formula  space group  method  volume [A^3/atom]  measured
LaYAg2  No. 225  DFT (r2SCAN)  25.9  -
BaMgHg  No. 129  DFT (r2SCAN)  32.6  -
Fe3O4  No. 74  r²SCAN+U  10.7  Fe3O4 (Fd-3m): volume = 10.60 Å³/atom (298 K, diffraction)
Pb2HgI6  No. 2  r²SCAN+rVV10  41.5  -
BaTeO3  No. 11  r²SCAN+rVV10  18.3  volume = 18.76 Å³/atom (diffraction)
HfAsI  No. 59  r²SCAN+D4  30.4  -
Sr2GeS4  No. 4  r²SCANh  25.6  -
CsWF7  No. 146  DFT (r2SCAN)  16.8  -
Cs3S4I9  P2  r²SCAN+rVV10  46.0  -
Ba7HfSn6O21  No. 148  hybrid DFT (HSE06)  14.1  -
Na2(BF4)F  I41/amd  r²SCAN+rVV10  13.0  -
K2HgSnS4  I-42m  DFT (r2SCAN)  25.9  -
Ba2Mg2SnN4  No. 72  DFT (r2SCAN)  16.9  -
BaSr2Cu6Al3  No. 164  DFT (r2SCAN)  21.7  -
Ac3GaO6  No. 36  DFT (r2SCAN)  17.4  -
Y4PtAg3  No. 229  DFT-PBEsol  22.2  -
Th2Si(P2O7)3  No. 2  DFT (r2SCAN)  14.3  -
Na3Tl  No. 139  DFT (r2SCAN)  29.3  -
Hf3Nb4Pt  No. 123  DFT (r2SCAN)  18.9  -
Ho2CuSb4  No. 137  r²SCAN+rVV10  24.6  -
α-SnO  No. 129  vdW-DF-cx  17.2  volume = 17.48 Å³/atom (diffraction)
Lu5Re2C7  No. 65  DFT (r2SCAN)  13.3  -
LiGa2Al  No. 123  DFT (r2SCAN)  15.7  -
Bi2CdSe3Cl2  No. 12  DFT (r2SCAN)  27.3  -
Ra3Al2Sn2  No. 71  DFT (r2SCAN)  38.6  -
KI3Br2  No. 11  DFT (r2SCAN)  45.2  -
CaPt2Ge2  P4/nmm  DFT-PBEsol  18.5  -
LiMoO3  R3c  DFT-PBEsol  10.2  -
Tl4SnSe3  I4cm  r²SCAN+rVV10  28.7  -
Ba2NiTiO6  No. 166  r²SCAN+rVV10  13.0  -
PaCP  No. 129  DFT (r2SCAN)  15.7  -
Ca(SCN)2  No. 113  DFT (r2SCAN)  18.1  Ca(SCN)2 (C2/c): volume = 17.37 Å³/atom (diffraction)